Simulation summary

crystal, symmetry, system, experimental value, functional, remark, result
tetragonal MgSnN₂, "I4̄2d, #122", -, "MgSnN2 (alloy, Fm-3m): band gap 2.3 eV", DFT (PBEsol), -, calculated bandgap 1.03 eV
orthorhombic PtAuAg₂Zn₄, "Pmmm, #47", -, -, PET-OMat-S (machine-learned potential), doubtful: it relaxed to a cell whose proportions differ from the given one's by over 8%; without LO-TO splitting, highest Γ-point phonon frequency 170 cm⁻¹
orthorhombic AlB₅N₆, "Amm2, #38", under 4.5 GPa, -, GFN1-xTB (tight binding), -, conduction-band effective mass 0.67 m₀
orthorhombic BaPbPBr, "Pmm2, #25", -, -, r2SCAN meta-GGA, doubtful, reciprocal of the direction-averaged inverse hole effective mass 1.109 m₀